DFT results

| Formula | Space group | Case | Method | Mean atomic volume [Å3/atom] | experiment |
|---|---|---|---|---|---|
| Sn₃S₂Se₄ | P3m1 | - | optB88-vdW | 26.1 | - |
| Pd3In | Pm-3m | +0.75% biaxial strain in the (111) plane | MACE-MPA-0 (machine-learned potential) | 17.0 | - |
| HfZrSe2Te2 | Cm | -1.5% biaxial strain in the (100) plane | optPBE-vdW | 28.6 | - |
| Al₅GaN₅As | R3 | - | PET-OMAD-S (machine-learned potential) | 12.2 | - |
| ScLiSTe | P3m1 | - | GGA-PBEsol | 23.3 | - |
| RbBrF₂ | R-3m | -1.5% biaxial strain in the (0001) plane | r²SCAN+D3(BJ) | 26.3 | - |
| GaPt₂TiLa | I-4m2 | - | HSE | 19.9 | - |
| SnZn₂SiN₄ | I-4 | - | r²SCAN+D3(BJ) | 11.6 | - |
| AlLu₂ScO₆ | C2/m | - | MACE-MPA-0+D3(BJ) (machine-learned potential) | 11.0 | - |
| phenacite-type germanium(IV) nitride | - | at 15 GPa | r²SCAN+D3(BJ)-ATM | 11.5 | - |
| NiSc₂Sb | Amm2 | - | MACE-MPA-0 (machine-learned potential) | 20.1 | - |
| tungsten diboride | Pmmn | - | r²SCAN | 9.5 | WB2 (P6/mmm): volume = 8.03 Å³/atom (diffraction) |
| CuInSrS₃ | Cmcm | - | PET-OMAD-S (machine-learned potential) | 20.2 | - |
| AlZr₂HfC₄ | Pmmm | - | r²SCAN | 12.3 | - |
| InScTe | P4/nmm | - | TM | 28.7 | - |
| Mo₄W₅ | I4/mmm | at 5 GPa | GGA-PBEsol | 15.3 | - |
| SnPb₄Se₂Te₃ | R3m | - | HSE | 31.9 | - |
| bct Si | I4/mmm | - | SCC-DFTB (tight binding) | 21.6 | Si (Fd-3m): volume = 20.02 Å³/atom (diffraction) |
| PtSe2 | R-3m | - | rVV10 | 23.5 | PtSe2 (P-3m1): volume = 20.18 Å³/atom (diffraction) |
| beryllium sulphide | P4₂/mnm | - | DFT-LDA | 14.4 | - |
| Ni₂Mg₂Ca | I4/mmm | - | SCAN | 18.6 | - |
| GaAlZnO₄ | Imma | - | WC | 10.0 | - |
| Nb₄N₅ | I4/m | - | r²SCAN | 11.3 | volume = 11.28 Å³/atom (diffraction) |
| Al₄Ga₄TeSe₇ | P3m1 | - | PET-MAD-S 1.6+D3(BJ) (machine-learned potential) | 25.3 | - |